DFT results

| crystal | symmetry | observed | theory | cell volume per atom [Å3/atom] |
|---|---|---|---|---|
| selenium monosulfide | P4/mmm, No. 123 | - | rev-vdW-DF2 | 20.2 |
| Pb2ZrTiO6 | I4mm | - | DFT-LDA | 12.9 |
| CsNbO3 | Pm-3m | CsNbO3 (P21/c): volume = 18.67 Å³/atom (diffraction) | r²SCAN | 14.0 |
| gallium(III) antimonide | - | - | GGA-PBE | 30.0 |